Computed values

Measurements on unstrained AgI (P6mm) find a volume of 34.45 Å³/atom (diffraction). According to PBE+D3, AgI (Fm-3m) (+0.8% (001) biaxial strain) has a volume of 28.7 Å³/atom. According to RPBE, CoNiGeSi (Pm) (-2.4% uniaxial strain along [100]) has a volume of 13.1 Å³/atom. At the DFT (PBE) level, HfZr3Se8 (P1) shows a volume of 24.0 Å³/atom. At the GFN1-xTB (tight binding) level, WMoSe4 (P-3m1) (under uniaxial strain of -0.5% in the [11-20] direction) shows a volume of 19.3 Å³/atom. According to DFT (PBEsol), CdZnSSe (Pmm2) (under uniaxial strain of +3.6% in the [010] direction) has a volume of 23.7 Å³/atom. At the DFT (PBE) level, Hf2V3Si (P63/mmc) shows a volume of 16.1 Å³/atom. According to DFT-LDA, AlGe2TaO6 (Fm-3m) (at 7.5 GPa) has a volume of 10.6 Å³/atom. In the lab, unstrained TiO2 (I41/amd) shows a volume of 11.36 Å³/atom (diffraction). At the GFN1-xTB (tight binding) level, anatase TiO2 (+1.5% (001) biaxial strain) shows a volume of 10.3 Å³/atom. Experimentally, AlAs (F-43m) at ambient pressure has a volume of 22.67 Å³/atom (diffraction). At the PBE+D4 level, zinc-blende AlAs (F-43m) (at 6 GPa) shows a volume of 21.2 Å³/atom. At the DFT-LDA level, MgPb2S2Se (Immm) shows a volume of 23.1 Å³/atom. According to MACE-MPA-0 (machine-learned potential), Sr2ZrSnO6 (Amm2) has a volume of 14.3 Å³/atom. According to PET-OMat-S (machine-learned potential), InGaAs2 (P3m1) has a volume of 26.8 Å³/atom. At the r2SCAN meta-GGA level, TaNb2C3 (C2/m) (C2/m order with 50% unlike pairs) shows a volume of 11.2 Å³/atom. According to MACE-MPA-0 (machine-learned potential), Sn3SSe2 (P-3m1) (at 3 GPa) has a volume of 25.4 Å³/atom. At the DFT (PBEsol) level, Cu2InAlO4 (P-3m1) (-1% (10-10) biaxial strain) shows a volume of 11.6 Å³/atom. At the PBE+D3 level, SiAs2O7 (P63/m) shows a volume of 13.3 Å³/atom. At the DFT (PBEsol) level, Sn3C2Ge (P3m1) (-1.2% biaxial strain in the (0001) plane) shows a volume of 19.2 Å³/atom. At the MACE-MPA-0 (machine-learned potential) level, Pb2Bi2O5 (P21/c) shows a volume of 20.2 Å³/atom. Experimentally, InTe (Fm-3m) at ambient pressure has a volume of 29.22 Å³/atom (diffraction). At the PBE+D3(BJ) level, InTe (R3m) (at 1.5 GPa) shows a volume of 33.4 Å³/atom. According to PET-OMat-S+D3(BJ) (machine-learned potential), In2GaSb3 (I-4m2) has a volume of 32.9 Å³/atom. At the PET-MAD-S 1.6+D3(BJ) (machine-learned potential) level, Sb2SSeI2 (Pmn21) shows a volume of 31.0 Å³/atom. Experiment gives CsPbBr3 (Pm-3m) a volume of 40.45 Å³/atom (diffraction). According to PBE+D3(BJ), cubic CsPbBr3 (Pm-3m) has a volume of 42.3 Å³/atom. At the WC level, InGa2As2Bi (P3m1) shows a volume of 28.0 Å³/atom. Experimentally, ZrC (Fm-3m) has a volume of 12.98 Å³/atom (298 K, diffraction). At the PET-OMAD-S (machine-learned potential) level, ZrC (P63mc) shows a volume of 15.0 Å³/atom. At the DFT-LDA level, GaAl2P3 (P3m1) shows a volume of 19.9 Å³/atom. At the optB88-vdW level, WZrSe4 (P-6m2) shows a volume of 23.9 Å³/atom. According to r²SCAN+D3(BJ), Zn2SSe (P3m1) (at 3 GPa) has a volume of 20.0 Å³/atom. At the DFT (PBE) level, Ni2SiGe (Pmc21) (under uniaxial strain of -0.75% in the [010] direction) shows a volume of 12.9 Å³/atom. At the MACE-MPA-0 (machine-learned potential) level, TaNbN2 (P-6m2) (at 6 GPa) shows a volume of 10.8 Å³/atom. At the DFT (PBEsol) level, In2GaAlN4 (Pm) (under uniaxial strain of -1% in the [010] direction) shows a volume of 13.1 Å³/atom. According to rev-vdW-DF2, NiN6H12O4 (C2/m) (under uniaxial strain of +1.2% in the [010] direction) has a volume of 8.2 Å³/atom. At the DFT (PBE) level, LaNdH6 (R-3m) (under uniaxial strain of -1% in the [11-20] direction) shows a volume of 10.2 Å³/atom.